DFT-HSE06 predicts that Si substituting for Al (site 2 of 2) in InAl2As3 (space group P3m1) (1 in 8) has a calculated widest gap near the Fermi level of 0.729 eV and a calculated gap between filled and empty levels of 0.000 eV.
r2SCAN+rVV10 gives a 2D slab of CdI2-type VTe2 (1 layer thick) a work function of 4.99 eV. In experiments on VTe2 (P-3m1), the work function is 4.7 eV (film, 1 layer, (001) face, 300 K, synchrotron photoemission).
DFT-PBEsol predicts that the (10-10) facet of C3 Ga2 In1 Tl3 (space group P-62m) (5.3 Å slab) has an ionization potential of 3.67 eV.
DFT-PBE gives NiAs-type FeSe a lattice constant a of 3.838 Å, a lattice constant c of 5.035 Å, a density of 6.971 g/cm³, a mean distance to the nearest neighbour of 2.533 Å and a shortest distance between two atoms of 2.517 Å. Experiment gives it a = 3.637, c = 5.958 Å (diffraction) and a density of 6.7 g/cm³ (hexagonal, 298 K).
DFT-PBE gives a substitutional B impurity at the C site in C2 Nb4 P1 S1 (space group P-6m2) ((0001)-oriented, in-plane biaxial strain of +2.4%, 1 of 8 sites doped) a lattice constant a of 3.382 Å, a lattice constant c of 11.42 Å, a mean distance from the doped site to its 6 nearest neighbours of 2.289 Å and a change in volume per atom of 0.245 %.
DFT (LDA) gives a 2D slab of Sb4 Se3 Te3 (space group C2/m) (2-layer) an ionization potential of 5.16 eV.
PBE+D3 gives a substitutional Zn impurity at the Al site (next to 2 Al, 3 As and 3 P) in Al4 As5 In2 P1 (space group P3m1) (1/12 substitution) a density of states within about 0.4 eV of the Fermi level of 0.347 states/eV per atom.
AM05 predicts that the (010) surface of InGaAsP (space group Pmc21) (7.2 Å film) has an ionization potential of 4.82 eV.